| Compound | Space group | Case | Functional | Remark | E_form [eV per atom] | expt. |
|---|---|---|---|---|---|---|
| CdHg₃SeTe₃ | No. 25 | - | RPBE | - | -0.36 | - |
| Ta₃Nb₂C₅ | No. 12 | - | PET-OMat-S (machine-learned potential) | - | -0.60 | - |
| wurtzite CuCl | P63mc | - | DFT-PBE | - | -0.42 | CuCl (zincblende, F-43m): formation enthalpy = -134.7 kJ/mol (298 K) |
| CoPt₂NiGe₄ | No. 6 | - | vdW-DF-C09 | - | -0.34 | - |
| Mo₄SSeTe₆ | No. 6 | - | r2SCAN+rVV10 | doubtful: it includes the strain energy of another functional's geometry | -0.43 | - |
| PtAg | No. 6 | - | DFT-PBEsol | - | -0.01 | - |
| beta-Si₃N₄ | No. 176 | started as P63 | DFT-r2SCAN | doubtful: it includes the strain energy of another functional's geometry | -1.33 | formation enthalpy = -828 kJ/mol, or -1.226 eV/atom (powder, 298.15 K, fluorine combustion calorimetry) |
| LiScO₂ | No. 92 | - | MACE-MPA-0 (machine-learned potential) | - | -2.97 | - |
| GeZrCSn | No. 156 | - | WC | doubtful: it includes the strain energy of another functional's geometry | 0.40 | - |
| V₄Fe₂O₉F₃ | No. 1 | - | PBE+U | - | -2.40 | - |
| NbNF | No. 31 | - | SevenNet-0 (machine-learned potential) | - | -1.66 | - |
| beta-Ga2O3 | C2/m | - | r2SCAN+D3(BJ) | doubtful: it includes the strain energy of another functional's geometry | -2.08 | formation enthalpy = -1080 kJ/mol (298 K) |